| Crystal | Space group | Case | Method | Remark | Result | experiment |
|---|---|---|---|---|---|---|
| delta-potassium hexafluoroaluminate | - | input cell with Fm-3m symmetry | GW (G₀W₀@PBE) | - | calculated smallest direct gap 10.21 eV | - |
| Ca4Sb2S | I-42d | -0.5% biaxial strain in the (001) plane | HSE12s | - | calculated smallest direct gap 1.662 eV | - |
| B4BiAsSb2 | Amm2, orthorhombic | - | LAK | - | calculated smallest direct gap 0.887 eV | - |
| C7H9N | Fdd2, orthorhombic | - | r2SCAN+rVV10 | - | calculated smallest direct gap 4.389 eV | - |
| C24H28N2O4 | C2/c, monoclinic | under an applied pressure of 2 GPa | SCC-DFTB+LJ (tight binding) | - | calculated smallest direct gap 1.952 eV | - |
| InAl5P6 | C222 | -1.5% biaxial strain in the (001) plane | HSE06@PBE | - | calculated smallest direct gap 2.376 eV | - |
| C4H4Br2 | P-1, triclinic | - | GW (G₀W₀@r2SCAN) | - | calculated smallest direct gap 5.530 eV | - |
| SnMo2S6 | P3m1, trigonal | - | r²SCAN | - | calculated smallest direct gap 1.331 eV | - |
| zircon-type scandium vanadate | I41/amd, tetragonal | biaxially strained by +3% in the (001) plane, cell otherwise fixed | HSE06 | - | calculated smallest direct gap 4.234 eV; energy relative to the unstrained cell 19.60 meV/atom; mean in-plane stress, positive in tension 8.425 GPa | unstrained ScVO4 (I41/amd): optical gap 3.49 eV (77 K, lowest band of the luminescence excitation spectrum) |
| AlS (aluminum monosulfide) | I4/mmm, tetragonal | - | LDA | - | calculated smallest direct gap 1.215 eV | - |
| In2S3 (indium sulfide) | R-3m, rhombohedral | - | HSE06+D3 | - | calculated smallest direct gap 1.870 eV; median energy of the optical transitions 6.256 eV | In2S3 (β, I41/amd): smallest direct gap 2.0 eV (300 K, optical) |
| 6H-zinc sulfide | P63mc, hexagonal | -3% [11-20] uniaxial strain | MN12-SX | doubtful: the result may owe much to the strain of another method's geometry | calculated smallest direct gap 3.023 eV | unstrained ZnS (6H, P63mc): band gap 3.84 eV |
| MoSc6O12 | R-3, rhombohedral | - | HSE06 | - | calculated smallest direct gap 4.071 eV; shear modulus (Hill average) 81.28 GPa; Young's modulus (Hill average) 211.9 GPa; elastic constant C11 271.9 GPa; elastic constant C12 137.7 GPa; elastic constant C13 119.2 GPa | - |
| NaCdCl3 | R-3 | on the lattice of NaCdBr3 | DD-PBE0 | - | calculated smallest direct gap 6.399 eV | - |
| LiAg2MoO3F3 | R3 | on the lattice of Na2LiMoO3F3 | HSE12 | - | calculated smallest direct gap 4.198 eV | - |
| Be3HgS3Te | P3m1, trigonal | - | LDA | - | calculated smallest direct gap 0.392 eV | - |
| Hf2SnSSe5 | P3m1 | -2% biaxial strain in the (0001) plane | LDA | doubtful: the gap is so narrow that the bands may be crossed or inverted | calculated smallest direct gap 0.836 eV | - |
| Pb3P2Se6 | P-3, trigonal | -2% [1-100] uniaxial strain | SCAN0 | - | calculated smallest direct gap 2.682 eV | - |
| BiN2F5 | Immm, orthorhombic | - | HSE06+D3 | - | calculated smallest direct gap 4.692 eV | - |
| ordered Mg0.5Zn0.5O | I-42d, tetragonal | +0.75% isotropic strain within the (001) plane | HSE06 | - | calculated smallest direct gap 3.681 eV; hole mass (harmonic mean over directions) 1.144 m_e | Mg0.5Zn0.5O (alloy, P63mc): band gap 4.5 eV (film) |
| InCd2AgSe4 | I-42m, tetragonal | - | HSE12s | - | calculated smallest direct gap 1.318 eV | - |
| CuAuK2Se2 | C2/m, monoclinic | - | HSE06 | - | calculated smallest direct gap 2.348 eV | - |
| half-Heusler YNiBi | F-43m | +2% biaxial strain in the (001) plane, other dimensions held | r²SCAN | - | calculated smallest direct gap 0.490 eV | - |
| Ca2SnO4 (calcium orthostannate) | Pbam, orthorhombic | - | WC | - | calculated smallest direct gap 2.849 eV | band gap 5.05 eV |
| ScBiO4 | Cmmm | +1% biaxial strain in the (010) plane | GW (G₀W₀@HSE06) | - | calculated smallest direct gap 2.176 eV; median energy of the optical transitions 8.473 eV | - |
| ordered In1.5Al0.5O3 | Cmc21, orthorhombic | lattice parameters set to Lu3AlO6 values | HSE06 | - | calculated smallest direct gap 1.645 eV | - |
| SnTa2O6 | C2/c, monoclinic | under an applied pressure of 10 GPa | RS-DDH | - | calculated smallest direct gap 3.184 eV | - |
| SnAg2SrS4 | I222, orthorhombic | -1.6% [010] uniaxial strain | HSE06 | - | calculated smallest direct gap 2.015 eV | - |
| Cu6GeWSe8 | F-43m | - | TPSSh | - | calculated smallest direct gap 0.768 eV | - |
| Sn4SeS5Te2 | P1, triclinic | - | v2-sregTM | doubtful: the gap is so narrow that the bands may be crossed or inverted | calculated smallest direct gap 0.177 eV | - |
| TlY2RbSe4 | P-6m2, hexagonal | - | HSE06 | - | calculated smallest direct gap 3.336 eV | - |
| Ga3InFe2Se8 | C2, monoclinic | spins antiparallel between neighbouring (001) planes | HSE06 | - | calculated smallest direct gap 1.761 eV; largest spin moment on one atom 3.481 μB | - |